Computed values

Compound	Symmetry	Case	Functional	Remark	Result	experiment
gallium aluminum arsenide GaAl2As3	Imm2	at 1 gigapascals	PET-OMat-S (machine-learned potential)	-	orientation-averaged phonon thermal conductivity at room temperature 39.38 W/(m K); lattice thermal conductivity (κxx + κyy + κzz)/3 at room temperature with one isotope per element 39.82 W/(m K)	-
Cd2SeS	P-4m2	-	r2SCAN meta-GGA	-	orientation-averaged phonon thermal conductivity at room temperature 9.663 W/(m K); phonon thermal conductivity perpendicular to the c-axis at room temperature 9.709 W/(m K); c-axis lattice thermal conductivity at room temperature 9.572 W/(m K); lattice thermal conductivity (κxx + κyy + κzz)/3 at room temperature with one isotope per element 9.990 W/(m K)	-
zinc oxide ZnO	-	-	PET-OMat-S (machine-learned potential)	-	orientation-averaged phonon thermal conductivity at room temperature 47.52 W/(m K); phonon thermal conductivity perpendicular to the c-axis at room temperature 44.86 W/(m K); c-axis lattice thermal conductivity at room temperature 52.84 W/(m K); lattice thermal conductivity (κxx + κyy + κzz)/3 at room temperature with one isotope per element 51.92 W/(m K)	thermal conductivity 54 W/(m K) (hexagonal, 300 K, mean over crystal axes), thermal conductivity 60 W/(m K) (wurtzite, in the basal plane), thermal conductivity 54 W/(m K) (single crystal, along c, 300 K)
cadmium mercury sulfide CdHgS2	P3m1	SL with (m, n) = (1, 1)	PET-OMAD-S+D3(BJ) (machine-learned potential)	-	orientation-averaged phonon thermal conductivity at room temperature 1.550 W/(m K); phonon thermal conductivity perpendicular to the c-axis at room temperature 1.724 W/(m K); c-axis lattice thermal conductivity at room temperature 1.203 W/(m K); lattice thermal conductivity (κxx + κyy + κzz)/3 at room temperature with one isotope per element 1.567 W/(m K)	-
α-Li2O	-	-	PET-MAD-S 1.6 (machine-learned potential)	-	orientation-averaged phonon thermal conductivity at room temperature 27.59 W/(m K); lattice thermal conductivity (κxx + κyy + κzz)/3 at room temperature with one isotope per element 29.00 W/(m K)	-
AlB5N6	P3m1	under biaxial strain of +1.5% in the (0001) plane	PET-OMAD-S (machine-learned potential)	-	orientation-averaged phonon thermal conductivity at room temperature 156.0 W/(m K); phonon thermal conductivity perpendicular to the c-axis at room temperature 199.9 W/(m K); c-axis lattice thermal conductivity at room temperature 68.00 W/(m K); lattice thermal conductivity (κxx + κyy + κzz)/3 at room temperature with one isotope per element 186.4 W/(m K)	-
2H-WSe2	-	-	PET-OMat-S+D3(BJ) (machine-learned potential)	-	orientation-averaged phonon thermal conductivity at room temperature 34.49 W/(m K); phonon thermal conductivity perpendicular to the c-axis at room temperature 50.42 W/(m K); c-axis lattice thermal conductivity at room temperature 2.612 W/(m K); lattice thermal conductivity (κxx + κyy + κzz)/3 at room temperature with one isotope per element 37.64 W/(m K)	thermal conductivity 40 W/(m K) (in the basal plane, 295 K, time-domain thermoreflectance), thermal conductivity 2 W/(m K) (along c, bulk)
sinoite (Si2N2O)	-	under biaxial strain of +1.6% in the (100) plane	PET-MAD-S 1.6 (machine-learned potential)	-	orientation-averaged phonon thermal conductivity at room temperature 74.83 W/(m K); lattice thermal conductivity (κxx + κyy + κzz)/3 at room temperature with one isotope per element 76.09 W/(m K)	-
B3NP2	Imm2	ε_[001] = +1.2%, uniaxial	PET-OMAD-S (machine-learned potential)	-	orientation-averaged phonon thermal conductivity at room temperature 132.4 W/(m K); lattice thermal conductivity (κxx + κyy + κzz)/3 at room temperature with one isotope per element 138.8 W/(m K)	-
Zn2SeS	P-4m2	SL with (m, n) = (2, 2)	r2SCAN meta-GGA	doubtful	orientation-averaged phonon thermal conductivity at room temperature 16.29 W/(m K)	-
zinc-blende HgTe	-	ε_[110] = -1.5%, uniaxial	DFT (PBEsol)	doubtful: the differences between the cells may be largely numerical noise or rounding	orientation-averaged phonon thermal conductivity at room temperature 2.128 W/(m K); lattice thermal conductivity (κxx + κyy + κzz)/3 at room temperature with one isotope per element 2.138 W/(m K)	unstrained HgTe (sphalerite, F-43m): thermal conductivity 2 W/(m K) (300 K)
mercury zinc selenide Hg2Zn3Se5	R3m	-	DFT (PBEsol)	doubtful: two programs disagree under PBEsol	orientation-averaged phonon thermal conductivity at room temperature 1.096 W/(m K); phonon thermal conductivity perpendicular to the c-axis at room temperature 1.456 W/(m K); lattice thermal conductivity (κxx + κyy + κzz)/3 at room temperature with one isotope per element 1.120 W/(m K)	-